Compound & Space group & Case & Theory & Remark & Result & experiment \\
\hline
trigonal sodium gallium aluminum oxide (Na$_2$GaAlO$_4$) & P-3m1, #164 & - & SevenNet-l3i5 (machine-learned potential) & - & lowest optical phonon at the zone centre (negative if imaginary) -153.5 cm⁻¹ & - \\
hexagonal tungsten platinum sulfide (WPtS$_4$) & P-6m2, #187 & ε$_{biax}$ = +2% in the (0001) plane, all other strains zero & PBE+D3(BJ) & - & density of states within about 0.2 eV of the Fermi level 0.473 states/eV per atom; energy relative to the unstrained cell 8.527 meV/atom; mean in-plane stress, positive in tension 3.855 GPa & - \\
tetragonal calcium titanate & I4/mcm, #140 & - & WC & - & volume 11.1 Å³/atom & volume = 11.76 Å³/atom (298 K, diffraction) \\
trigonal AlBNSb & P3m1, #156 & - & PET-OMat-S (machine-learned potential) & doubtful: it includes the strain energy of another functional's geometry & formation energy 0.07 eV/atom & - \\